Calculated properties

SevenNet-0 (machine-learned potential) predicts that Ni3RuSi4 (Pm) has a polycrystalline shear modulus in the Voigt-Reuss-Hill approximation of 44.95 GPa, an E_Hill of 123.8 GPa, a Poisson's ratio (Voigt–Reuss–Hill average) of 0.377, a longitudinal wave velocity of the polycrystalline aggregate of 5.962 km/s, a polycrystalline shear wave velocity of 2.651 km/s and a Debye temperature from elastic constants of 382.3 K.
PET-MAD-S 1.6+D3(BJ) (machine-learned potential) gives W2Se3Te (P-6m2) (P3m1 order with 15% unlike pairs) a polycrystalline shear modulus in the Voigt-Reuss-Hill approximation of 28.53 GPa, an E_Hill of 70.54 GPa, a highest Γ-point phonon frequency of the simulation cell of 308.4 cm-1, a relative energy vs. the P3m1 ordering with 6% heteroatomic pairs of -0.162 meV per atom and a Poisson's ratio (Voigt–Reuss–Hill average) of 0.236.
GFN1-xTB (tight binding) predicts that Al6P5As (C222) has a polycrystalline shear modulus in the Voigt-Reuss-Hill approximation of 36.49 GPa, an E_Hill of 93.15 GPa, a Poisson's ratio (Voigt–Reuss–Hill average) of 0.277, a Vickers hardness predicted by an empirical model of 5.509 GPa, a longitudinal wave velocity of the polycrystalline aggregate of 6.837 km/s and a polycrystalline shear wave velocity of 3.800 km/s.
LDA gives SnPbS2 (P4/mmm) (in the PbSnSe2 lattice) (remark: doubtful) a polycrystalline shear modulus in the Voigt-Reuss-Hill approximation of 30.63 GPa, an E_Hill of 73.74 GPa, a C11 of 79.94 GPa, a C12 of 32.87 GPa, a C13 of 11.26 GPa and a C33 of 102.8 GPa.
LDA gives AlGaInAs3 (P3m1) a polycrystalline shear modulus in the Voigt-Reuss-Hill approximation of 37.51 GPa, an E_Hill of 95.05 GPa, a C11 of 123.1 GPa, a C12 of 41.83 GPa and a C13 of 36.20 GPa.
PBEsol gives cubic BaSnO3 (Pm-3m) a polycrystalline shear modulus in the Voigt-Reuss-Hill approximation of 96.26 GPa, an E_Hill of 238.1 GPa, a C11 of 283.6 GPa, a C12 of 84.28 GPa and a C44 of 94.04 GPa. In the lab, it shows a shear modulus of 99.9 GPa (polycrystal, 95% dense, ultrasonic pulse-echo) and a Young's modulus of 244 GPa (ceramic, 298 K, 95% dense).
PET-OMAD-S+D3(BJ) (machine-learned potential) gives Ga7P4As2Sb (R3m) a polycrystalline shear modulus in the Voigt-Reuss-Hill approximation of 37.54 GPa, an E_Hill of 96.41 GPa, a C11 of 131.0 GPa, a C12 of 50.83 GPa, a C13 of 40.07 GPa and a C33 of 145.8 GPa.
PET-MAD-S 1.6 (machine-learned potential) gives Li6Mg5Al (P3m1) a polycrystalline shear modulus in the Voigt-Reuss-Hill approximation of 14.19 GPa, an E_Hill of 36.69 GPa, a C11 of 59.33 GPa, a C12 of 17.48 GPa, a C13 of 11.47 GPa and a C33 of 65.95 GPa.